## AgCo4Nb (space group F-43m), neutral Co on the Ag site, 24 atoms per supercell, pure elements as reference
r2SCAN results
formation energy: -0.32 eV

## Cr3W5N8 (space group P3m1), Ti-on-Cr substitution (site 1 of 3), x_Ti = 8.33%
HSE06 results
remark: doubtful: the cell isn't fully relaxed
density of states within about 0.4 eV of the Fermi level: 0.253 states/eV per atom
spin polarisation near the Fermi level: 13.74 %
net spin moment of the cell: 24.12 μB
largest spin moment on one atom: 2.054 μB

## HfSn3O8 (space group Cm), neutral Sn vacancy (site 3 of 3), 36-atom cell
HSE06 results
mean outward shift of the defect site's first shell of neighbours: 0.162 Å
largest shift of a host atom: 0.211 Å

## beta-TaLi3O4
r2SCAN+rVV10 results
calculated widest gap near the Fermi level: 5.120 eV
calculated gap between filled and empty levels: 5.120 eV
experimental value: smallest direct gap 4.85 eV (diffuse reflectance)